How well do first-principles methods describe PdBi (P63/mmc)?

Lattice constant a
- calculated, PBE: 4.318 Å
- calculated, PBEsol: 4.261 Å
- calculated, r2SCAN: 4.265 Å
- experiment: 4.23 Å (diffraction)

Lattice constant c
- calculated, PBEsol: 5.617 Å
- calculated, r2SCAN: 5.741 Å
- calculated, PBE: 5.744 Å
- experiment: 5.69 Å (diffraction)

Volume
- calculated, PBE: 23.26 Å³/atom
- calculated, LDA: 21.44 Å³/atom
- calculated, PBEsol: 22.12 Å³/atom
- calculated, MS2: 22.09 Å³/atom
- calculated, vdW-DF-cx: 22.26 Å³/atom
- calculated, PW91: 23.61 Å³/atom
- calculated, MACE-MPA-0 (machine-learned potential): 23.18 Å³/atom
- calculated, PET-OMAD-S (machine-learned potential): 22.06 Å³/atom
- calculated, PET-OMat-S (machine-learned potential): 23.27 Å³/atom
- calculated, PET-MAD-S 1.6 (machine-learned potential): 22.64 Å³/atom
- calculated, vdW-DF-C09: 22.58 Å³/atom
- calculated, r²SCAN+rVV10: 22.28 Å³/atom
- calculated, the learned potential PET-MAD, at its own relaxed structure and not DFT's: 22.64 Å³/atom
- calculated, r2SCAN: 22.63 Å³/atom
- experiment: 22.04 Å³/atom (diffraction)

Density
- calculated, PBE: 11.26 g/cm³
- calculated, r²SCAN+rVV10: 11.75 g/cm³
- calculated, r2SCAN: 11.57 g/cm³
- calculated, PBEsol: 11.85 g/cm³
- experiment: 11.88 g/cm³ (sobolevskite, X-ray density)